Calculated properties

Task: estimate the PBE+U result for monoclinic thallium manganese vanadium oxide (TlMn3VO6) (Cm).
Answer: lattice constant a 5.964 Å, lattice constant b 3.509 Å, lattice constant c 14.60 Å and β of the conventional cell 97.30 °

Q: What does LDA (VWN) give for MoNbCN (R3m)?
A: The density of states within about 0.2 eV of the Fermi level is 0.395 states/eV per atom.

Q: What does PBE give for MnZnSSe (Cm)?
A: The net magnetic moment is 0.0 μB per atom.

Q: What does rigid-ion Morse (force field) give for alpha-alumina (R-3c) (under 7.5 GPa pressure)?
A: The volume is 8 Å³ per atom.
When Al2O3 (R-3c) at ambient pressure is measured, the volume is 8.47 Å³/atom (diffraction).

Q: What does PBEsol give for orthorhombic CaZn2NSb (Pmmm) (under 4.5 GPa pressure)?
A: The longest distance from Ca to its first shell of neighbours is 2.431 Å and the change in volume is -5.045 %.

Q: What does SevenNet-0 (machine-learned potential) give for NbW (Cmmm)?
A: The formation energy is -0.1 eV per atom.

Q: What does LDA give for orthorhombic indium aluminum nitride (In2AlN3) (Immm)?
A: The bulk modulus is 208 GPa.

Q: What does PBE give for C15 Laves phase BaPd2 (Fd-3m)?
A: The shear modulus (Hill average) is 25.89 GPa, the Young's modulus (Hill average) is 69.32 GPa, the elastic constant C11 is 97.49 GPa, the elastic constant C12 is 58.85 GPa, the elastic constant C44 is 31.49 GPa and the Poisson's ratio (Hill average) is 0.339.

Q: What does PBE0 give for TlCl (Pm-3m)?
A: The computed smallest direct gap is 3.230 eV.
Measurements on it find a smallest direct gap of 3.41 eV (CsCl structure, 4.2 K, X6+ to X6-).

Task: estimate the PBE result for HfZr2TaN4 (P4mm).
Answer: formation energy -1.5 eV per atom

Task: estimate the r2SCAN+D3(BJ) result for trigonal ordered Cd0.5Zn0.5Te (P3m1).
Answer: volume 31 Å³ per atom

Task: estimate the PBE result for H2ZrTeO6 (R-3).
Answer: volume 9 Å³ per atom